Simulation summary

- LiYS2(1 1 0) surface [#141], 9.5 Å thick film: r2SCAN meta-GGA conduction band minimum below the vacuum level 2.9 eV
- SrPd4Si4, (100) film, approximately 8 Å thick, indexed in the ordered unit cell, with Ni on the outermost Pd sites: HSE06 hybrid DFT E_vac − EF 4.2 eV
- UCu2P2(11-20) surface [#164], 7.7 Å thick film: PBEsol+D3(BJ)-ATM E_vac − EF 3.8 eV
- monoclinic LaNbO4, sulfur substituting for oxygen (SO) (site 2 of 2), substitution level 1/16: evGW0@r2SCAN calculated largest energy gap near the Fermi level 4.855 eV, calculated highest occupied to lowest unoccupied eigenvalue gap 4.855 eV; vs measured: undoped LaNbO4 (monoclinic fergusonite, C2/c): band gap 4.35 eV (powder, UV-vis diffuse reflectance)
- Ca2AgIn [#225], platinum substituting for silver (PtAg), substitution level 1/8: HSE06 hybrid DFT substitution energy -0.8 eV
- Mg6ZnGa [#69], gold substituting for magnesium (AuMg) (next to 2 Ga, 8 Mg and 2 Zn), substitution level 1/24: r2SCAN meta-GGA length of lattice vector a 6.327 angstrom, c 12.30 angstrom, average of the 12 shortest interatomic distances from the doping site 2.995 angstrom, ΔV/V (per-atom volumes) -1.436 %
- LiFeO3(1 0 0) surface [#52], 4.8 Å thick film: GGA-PBEsol (remark: not the ground state) magnetization M 0.5 μ_B/atom
- TiRuRhZn, (110) film, ≈9 Å thick, Rh → Ag substitution at the outermost Rh sites: HISS+SOC E_vac − EF 4.7 eV